Simulation summary

* tetragonal Sr5ScMn2O10 (I4/mmm, tetragonal): PBE+U lattice parameter a 5.361 Å, c-axis lattice parameter 17.76 Å
* tetragonal SrFeNO2 (P4/mmm, tetragonal): PBEsol (remark: doubtful: it includes the strain energy of another functional's geometry) E_f -1.3 eV atom⁻¹
* trigonal Pt2Ni3Ge2Si3 (P3m1, trigonal): PBEsol volume per atom 15 Å³/atom
* monoclinic Hf2TiVO8 (Cm, monoclinic), +2% biaxial strain in the (100) plane: PBEsol net spin moment 0.1 μB/atom
* orthorhombic TaWSe4 (Pmmn, orthorhombic), +2% uniaxial strain along [001]: LDA (remark: doubtful) density of states within about 0.4 eV of the Fermi energy 0.463 states/eV per atom
* scheelite-type AgTcO4, +3% uniaxial strain along [001]: r²SCAN+SOC volume per atom 14 Å³/atom [lab value: unstrained AgTcO4 (I41/a): volume = 13.84 Å³/atom (100 K, diffraction)]
* W2CO (Cc), at 4 GPa: PBE longest center-to-vertex distance in the O coordination polyhedron 2.385 Å, volumetric strain -1.483 %
* TiWN2 (P3m1): PBEsol density of states within about 0.2 eV of the Fermi energy 0.236 states/eV per atom, average electron speed at the Fermi level 2.581 10⁵ m/s
* ordered Sn0.5Ge0.5Se, 2D form, +2% uniaxial strain along a shortest lattice vector: rev-vdW-DF2 (remark: doubtful) ionisation energy 5.0 eV
* ε-Ag3Sn (Pmmn), -2.4% biaxial strain in the (001) plane: PBEsol (remark: doubtful: the k-mesh, or the interpolation on it, may be too coarse) density of states within about 0.2 eV of the Fermi energy 0.280 states/eV per atom
* tetragonal SrHfO3 (P4/mbm, tetragonal): WC relative energy vs. the Pm-3m polymorph -23.52 meV per atom
* NiPdRh4S8 (F-43m), at 6 GPa: PBE volume per atom 16 Å³/atom